Calculated properties

Calculations on the (010) surface of Al2GaAs3 (Imm2) (12.2 Å film) with GGA-PBE yield a surface energy γ of 0.7 J m⁻². With GGA-PBEsol, we obtain for a Zn_Si center (next to 4 Pd and 4 Pt) in Pt2Pd2GeSi (Cm, monoclinic) (1 of 6 replaced) an energy of substitution of 1.2 eV. Calculations on a neutral Fe_Li center (next to 1 As, 4 Fe and 4 P) in Li2Fe2PAs (Cmm2, orthorhombic) (+1% biaxial (110) strain, 24-atom supercell, elemental reference states) with SevenNet-l3i5 (machine-learned potential) yield a formation energy of 0.9 eV. With SevenNet-l3i5 (machine-learned potential), we obtain for aluminum monoxycarbide (Al2CO) (R3m, rhombohedral) a V/N of 12 Å3/atom. Calculations on a two-dimensional (2D) nanosheet of tin monoxide (SnO) with BLYP yield an ionization potential of 5.2 eV. With LAK, we obtain for the (001) surface plane of Cu2GaAlO4 (Pnnm, orthorhombic) (d_slab = 5.8 Å) a conduction band minimum below the vacuum level of 3.5 eV. With GGA-PBEsol, we obtain for the (110) surface of TiFeSb (F-43m) (8.3 Å film) a mean distance to the closest neighbouring atom of 2.416 Å, a film thickness (nucleus to nucleus) of 6.312 Å and a shortest nearest-neighbor distance of 2.264 Å. With HSE03, we obtain for the (100) surface plane of TiWO5 (Pmn21, orthorhombic) (d_slab = 9.5 Å) a conduction band minimum below the vacuum level of 5.3 eV. With PBE0@PBE, we obtain for a neutral Ga vacancy in wurtzite GaN (P63mc) (36-atom cell) a theoretical widest band gap in the vicinity of the Fermi level of 1.363 eV, a theoretical E_gap (HOMO-LUMO) of 1.004 eV, a total magnetic moment per cell of 3 μB and a maximum spin magnetic moment on a single atom of 0.233 μB. Experimentally, undoped GaN (wurtzite, P63mc) has a band gap of 3.42 eV. With r²SCAN, we obtain for cubic dititanium carbide a D(E) averaged from about 0.4 eV below to about 0.4 eV above E_F of 0.489 states/eV per atom. With GGA-PBE, we obtain for MnRuP2 (P21/m, monoclinic) (remark: doubtful: it includes the strain energy of another functional's geometry) a heat of formation of -0.6 eV atom⁻¹. With PW91, we obtain for the (110) surface plane of tin disulfide (SnS2) (I-42d, tetragonal) (d_slab = 13.6 Å) a conduction band minimum below the vacuum level of 5.0 eV. As measured, SnS2 (P-3m1) has an electron affinity of 4.16 eV (single crystal, 300 K, slight surface contamination, possible band bending, XPS and IPES). Calculations on platinum ditelluride (PtTe2) (P-3m1, trigonal) with SevenNet-l3i5 (machine-learned potential) yield a V/N of 26 Å3/atom. As measured, it has a volume of 24.43 Å³/atom (diffraction). With GGA-PBEsol, we obtain for the (100) surface of NbWSi4 (Cmmm) (9.1 Å film) a surface energy γ of 2.4 J m⁻². Calculations on a Ba_La center in LaAlTe3 (I-4m2, tetragonal) (1 of 5 replaced) with GGA-PBEsol yield an energy of substitution of 0.9 eV. Calculations on the (001) surface of β-TaNO (P21/c) (10.1 Å film) with HSE06@PBE yield a theoretical lowest direct bandgap of 3.138 eV. When bulk TaNO (P21/c) is measured, the smallest direct gap is 2.67 eV (powder, optical). With GGA-PBEsol, we obtain for LaEuV2O8 (I-4m2, tetragonal) a cell length a of 7.338 Å, a lattice parameter c of 6.417 Å, a D_calc of 5.005 g/cm³, a mean distance to the closest neighbouring atom of 1.829 Å and a mean bond length at the V site for 4-fold coordination of 1.713 Å. Calculations on a two-dimensional (2D) nanosheet of antimony telluride (Sb2Te3) (Pnma, orthorhombic) (2 monolayers) with r²SCAN+D3(BJ) yield a conduction band minimum below the vacuum level of 4.0 eV. Calculations on the (11-20) surface plane of HfZrCN (R3m, rhombohedral) (d_slab = 8.1 Å) with SevenNet-0 (machine-learned potential) yield a surface energy γ of 2.6 J m⁻². Calculations on zinc-blende SnGe with GFN1-xTB (tight binding) yield a VRH shear modulus G of 22.33 GPa, a VRH-averaged elastic modulus E of 60.11 GPa, an enthalpy of mixing ΔH_mix with respect to pure Fd-3m germanium and Fd-3m tin of -189.8 meV/atom, a ν_VRH of 0.346, a v_L (polycrystal) of 4.107 km/s and a transverse sound velocity v_t of the polycrystalline aggregate of 1.994 km/s. Calculations on the (101) surface plane of KFe2As2 (I4/mmm, tetragonal) (d_slab = 3.6 Å) with GGA-PBE yield a surface energy γ of 0.8 J m⁻². Calculations on the (010) surface plane of Nb2AsP (Pc, monoclinic) (d_slab = 14.5 Å) with GGA-PBE yield a conduction band minimum below the vacuum level of 4.0 eV. Calculations on an As_Si center (next to 3 Hf and 6 Rh) in Hf3Rh3Si2Ge (P3, trigonal) (1 of 6 replaced) with GGA-PBE yield a D(E) averaged from about 0.4 eV below to about 0.4 eV above E_F of 0.574 states/eV per atom. With GGA-PBEsol, we obtain for the (11-20) surface plane of PdNi2 (P-3m1, trigonal) (d_slab = 3.9 Å) a spin polarization near E_F of -77.71 % and a maximum spin magnetic moment on a single atom of 0.910 μB. With DFT-LDA, we obtain for LiAlO2 (P41212) a theoretical E_g of 4.5 eV. With GGA-PBEsol, we obtain for C substituting for N (site 3 of 4) in Sc5Al2N7 (C2/m) (14.3% C) a theoretical E_gap (HOMO-LUMO) of 0.000 eV. With r²SCAN, we obtain for a Bi_Ge center (4-fold site) in Sn3Ge3N8 (Imm2, orthorhombic) (1 of 6 replaced) (remark: doubtful: it includes the strain energy of another functional's geometry) an energy of substitution of 2.1 eV. With PBE+D3(BJ), we obtain for a two-dimensional (2D) nanosheet of 1T-SnSSe (2 monolayers) a mean distance to the closest neighbouring atom of 2.644 Å, a vertical distance between the top and bottom atoms of 8.987 Å and an average layer spacing d_avg of 5.905 Å. With PET-OMat-S (machine-learned potential), we obtain for PdIrGe (Pm, monoclinic) a Debye temperature (elastic) of 242.1 K. With AM05, we obtain for the (110) surface plane of body-centered cubic tungsten (d_slab = 6.7 Å) a surface energy γ of 3.7 J m⁻². When W (Im-3m) is measured, the mean surface energy is 3 J/m². With GGA-PBEsol, we obtain for the (100) surface plane of β-InGaO3 (d_slab = 19.1 Å) an ionization potential of 6.7 eV. Calculations on the (0001) surface plane of Nb3S4 (P63/m, hexagonal) (d_slab = 6.7 Å) with r²SCAN yield a D(E) averaged from about 0.2 eV below to about 0.2 eV above E_F of 0.479 states/eV per atom.